DFT results

Formula; Symmetry; System; Method; Result; experiment
Ga2AlNAs2; Imm2; -; PBEsol; formation enthalpy -0.31 eV/atom; -
orthorhombic W4Ag3; Fmm2; -; PET-OMat-S (machine-learned potential); atomic volume 16.7 A^3/atom; -
rock salt BaS; -; -; PBE; "arithmetic mean of the Voigt and Reuss shear moduli 24.44 GPa; E_VRH 61.38 GPa; elastic constant C11 90.31 GPa; elastic constant C12 17.72 GPa; elastic constant C44 18.66 GPa"; -
trigonal MgCo3Ge2O8; P-3m1; -; PBE+U; maximum atom-resolved spin moment 2.710 μ_B; -
rhombohedral Sr2N; R-3m; -; rev-vdW-DF2; formation enthalpy -0.70 eV/atom; -
beta-GaN; -; uniaxial [001] strain of +2.4%; revPBE+D3; atomic volume 12.0 A^3/atom; unstrained GaN (P63mc): volume 11.52 Å³/atom (diffraction)
Y2InAlN4; P3m1; -; PET-OMat-S (machine-learned potential); formation enthalpy -1.00 eV/atom; -
monoclinic W2MoSi6; C2/m; biaxial ε_∥ = +1%, (010) plane; r2SCAN+SOC; atomic volume 13.6 A^3/atom; -